Calculated properties

formula, space group, case, functional, bulk modulus [GPa], lab value
HgCdSTe, P3m1, -, MACE-MPA-0 (machine-learned potential), 38, -
TiZr2Hf2N5, I4mm, -, PET-OMAD-S (machine-learned potential), 247, -
2H-silicon carbide, -, -, PBEsol, 222, "SiC (zinc blende (3C, beta), F-43m): bulk modulus = 225 GPa (quoted earlier experiment)"
HgZn2SeTe2, I-4m2, with the lattice vectors of Cd2HgSeTe2, PBEsol+D3, 26, -
Pt6GeSb, I4mm, -, PET-OMAD-S (machine-learned potential), 194, -
Co8Nb3Ti, P-4m2, -, PET-OMat-S (machine-learned potential), 200, -
CsCl-type RhIn, -, -, PBEsol, 175, -
iridium (Ir), -, -, SCAN, 408, bulk modulus = 355 GPa
NiRu2, P-3m1, -, PBEsol, 291, -
Ag2BaS2, P-3m1, -, r²SCAN, 56, -
AuCu3-type In3Y, -, -, LDA, 69, -
Ag2AlGaS4, I-4, -, PBEsol+D3(BJ), 80, -
AlInO3, Pm-3m, -, PBEsol, 196, -
La2AuCoSb4, P-4m2, -, PET-OMat-S (machine-learned potential), 63, -
GaYN2, P3m1, -, PBEsol, 129, -
L12 Pd3Mn, Pm-3m, -, PET-OMat-S (machine-learned potential), 139, -